Simulation summary

[LDA] bcc indium metal: volume = 25 Å³ per atom [observed: In (I4/mmm): volume = 26.02 Å³/atom (diffraction)]
[r2SCAN+D3(BJ)-ATM] NbMoSe4 (space group Pmma, No. 51): volume = 22 Å³ per atom
[PET-OMAD-S (machine-learned potential)] Ga3NAs2 (space group P3m1, No. 156): volume = 19 Å³ per atom
[MACE-MPA-0 (machine-learned potential)] silicon dioxide (space group I-4, No. 82) (remark: doubtful): volume = 17 Å³ per atom [observed: SiO2 (P3221): volume = 13.03 Å³/atom (diffraction)]
[PBEsol] SrNiO2 (space group Cmcm, No. 63): volume = 14 Å³ per atom [observed: volume = 14.34 Å³/atom (diffraction)]
[PBEsol] BaSrTiO4 (space group I4mm): volume = 14 Å³ per atom
[GFN1-xTB (tight binding)] WMoS4 (space group Pmmn, No. 59): volume = 17 Å³ per atom
[SevenNet-l3i5+D3(BJ) (machine-learned potential)] zinc zirconate (space group R3c, No. 161): volume = 12 Å³ per atom